DFT results

* HfVN2 (space group P-6m2): optB88-vdW K_0 273 GPa
* rock-salt TaC (space group Fm-3m): PET-OMat-S (machine-learned potential) K_0 323 GPa; vs measured: bulk modulus = 344 GPa (room-temperature experiment of Brown et al. 1966)